Simulation summary

crystal; space group; expt.; functional; E_form [eV per atom]
chiolite (Na₅Al₃F₁₄); -; formation enthalpy = -7580 kJ/mol (298 K, thermochemical tables); HSEsol; -3.4
KAsSe₂; Cc; -; r2SCAN0; -0.8
rock-salt LuN; -; formation enthalpy = -72.2 kcal/mol (NaCl type); MS2; -1.9
A15 Cr₃Ga; -; formation enthalpy = -47.1 kJ/mol (give or take 0.019, by high-temperature direct synthesis calorimetry); LAK; 0.0
perovskite KZnF₃; -; -; revPBE+D3; -2.5
PrPt; Pnma; PrPt (Cmcm): formation enthalpy = -206.9 kJ/mol (298 K, high temperature calorimetry); AM05; -1.0
Ba₂TiO₄; P2₁/c; formation enthalpy = -3.321 eV per atom; vdW-DF-cx; -3.2
1:2 ordered perovskite Ba₃MgTa₂O₉; -; -; B3LYP; -3.3
K₂Ce(PO₄)₂; I4₁/amd; -; LAK; -2.8
trippkeite CuAs₂O₄; -; -; rVV10; -1.1
L12 ZrRh₃; -; -; GGA-PBEsol; -0.7
hexagonal InGaO3; P63/mmc; -; vdW-DF2; -1.8
C15 CsBi₂; -; -; vdW-DF3-opt2; -0.4
Ba₃P₃O₁₀Cl; Pca2₁; -; r2SCAN+D3; -3.0
LaB6; Pm-3m; formation enthalpy = -0.592 eV/atom (cubic hexaboride); r2SCAN+D3; -0.6
Ba3Cr2O8; R-3m; -; r2SCANh; -2.7
Ba2ZnV2O8; P21/c; -; PBE+D3; -2.6
O'3-NaNiO₂; C2/m; -; LDA; -1.4
Heusler Rh₂MnSn; Fm3̄m; -; PBE0; -0.9
MoSi2-type Hf₂Cu; -; -; RPBE; -0.2
A15 Mo₃Si; -; formation enthalpy = -125 kJ/mol (give or take 0.016, at 298 K, by combustion calorimetry); RPBE; -0.3
Ba2B10O17; P-1; -; r2SCAN+D4; -2.8
Cs₂KMnF₆; Fm3̄m; -; revPBE; -2.6
Al₂W₃O₁₂; Pbcn; -; r2SCAN+D4; -2.6